First-principles data

## Co2PtCu4 [R3m]
MACE-MPA-0 (machine-learned potential) results
volume: 12 Å³/atom

## chalcopyrite copper indium diselenide
DFT (r2SCAN) results
volume: 25 Å³/atom
experimental value: volume = 24.30 Å³/atom (293 K, diffraction)

## GaAlP2 [Cm]
PBEsol+D3 results
volume: 20 Å³/atom

## ruthenium nickel silicide (RuNiSi4) [R-3m, No. 166], at a pressure of 4.5 GPa
PET-OMat-S (machine-learned potential) results
volume: 14 Å³/atom

## Si4GeSn3 [Cm], -3% biaxial strain in the (001) plane
DFT (r2SCAN) results
volume: 25 Å³/atom

## ZnSiBi2 [P3m1]
DFT (PBE) results
volume: 32 Å³/atom

## V6CoNi [Pm-3]
optB88-vdW results
volume: 13 Å³/atom

## calcium manganese oxide (Ca2Mn3O8) [C2/m, No. 12]
PBE+U results
volume: 12 Å³/atom
experimental value: volume = 11.53 Å³/atom (diffraction)

## ordered HgS0.5Se0.5 [P4/nmm, No. 129]
DFT (PBEsol) results
volume: 22 Å³/atom

## Au2GaSn2Sb [P-4m2]
DFT (PBEsol) results
volume: 24 Å³/atom

## lithium zinc aluminum antimonide (Li2Zn2AlSb) [R3m, No. 160], +2% [0001] uniaxial strain
PET-OMAD-S (machine-learned potential) results
volume: 18 Å³/atom

## cubic SrSnO3 [Pm-3m]
optB86b-vdW results
volume: 14 Å³/atom
experimental value: SrSnO3 (Pnma): volume = 13.07 Å³/atom (diffraction)

## A15 niobium-germanium
PET-OMAD-S (machine-learned potential) results
volume: 17 Å³/atom
experimental value: volume = 17.25 Å³/atom (diffraction)

## zirconium cobalt nickel germanide (ZrCo2NiGe4) [Pm, No. 6]
DFT (r2SCAN) results
volume: 15 Å³/atom

## ordered Sn0.25Si0.75 [P-4m2, No. 115]
MACE-MPA-0 (machine-learned potential) results
volume: 24 Å³/atom

## yttrium tantalum niobium oxide (Y2TaNbO8) [C2, No. 5], under biaxial strain of +2.4% in the (010) plane
SevenNet-l3i5 (machine-learned potential) results
volume: 13 Å³/atom